DFT results

According to r2SCAN meta-GGA, the (114) surface plane of orthorhombic HfNb2Mo [Immm, #71] has a work function of 3.88 eV.
At the vdW-DF-cx level, mitrofanovite Pt3Te4 shows an energy of formation of -0.35 eV per atom.
According to r2SCAN meta-GGA, orthorhombic Ag2GeS3 [Cmc21, #36] has a volume of 22.4 Å³ per atom. Measurements on it find a volume of 22.06 Å³/atom (diffraction).
At the r2SCAN, against HSE06's band edges level, a Na-for-Al substitution in cubic ordered In0.25Al0.75As [P-43m, #215] shows a defect's deepest level, from the nearer band edge of 0.92 eV.
At the r2SCAN+rVV10 level, the (10-11) surface plane of hexagonal ZrBe2 [P6/mmm, #191] shows a surface energy of 2.04 J/m².
According to r2SCAN meta-GGA, the (110) surface plane of tetragonal Zr3GeO8 [I-42m, #121] has a surface energy of 1.59 J/m².
According to r2SCAN meta-GGA, the (130) surface of Mg3RhSn [Cmcm] has a surface energy of 0.93 J/m².
At the r2SCAN+rVV10 level, monoclinic Na12Cd7In [Cm, #8] (remark: 68% if the elements aren't told apart) shows a share of the equilibrium shape on its main form of face of 35 %.
According to HSE06, as a correction to r2SCAN+U+rVV10, the (010) surface of Ca2NiWO6 [P21/c] (remark: about 1.5 eV less on a face of like energy) has an ionisation energy by HSE06 of 7.45 eV and an electron affinity by HSE06 at the most stable face of 3.19 eV.
According to DD-r2SCANH with spin-orbit coupling, triclinic La2W2O9 has a theoretical band gap of 5.27 eV.
According to r2SCAN meta-GGA, the (001) surface plane of monoclinic V2Cr2C3 [C2/m, #12] has a work function of 4.19 eV.
At the r2SCAN meta-GGA level, the (011) surface plane of monoclinic BaIr2Si2 [P21/c, #14] (remark: on (011), next to Ir) shows a barrier to splitting gaseous CH4 in r2SCAN of 0.568 eV, a barrier to splitting adsorbed CH4 in r2SCAN of 0.70 eV and a transition-state energy for splitting CH4 in r2SCAN of 0.57 eV.